First-principles data

Compound; Symmetry; Case; Functional; Remark; Volume [Å³ per atom]; measured
Nb5W4Co; P4/mmm; +1.5% biaxial strain in the (100) plane; SevenNet-0 (machine-learned potential); not the ground state; 16.8; -
NaAcPb2S4; Cmme; -; PET-OMat-S+D3(BJ) (machine-learned potential); -; 25.9; -
AsNS2F6; C2/m; -; HSE06+D3; -; 16.4; -
anti-rutile Ti2N; -; +1.2% biaxial strain in the (100) plane; r2SCAN+D3(BJ); -; 12.2; unstrained Ti2N (P42/mnm): volume = 12.37 Å³/atom (diffraction)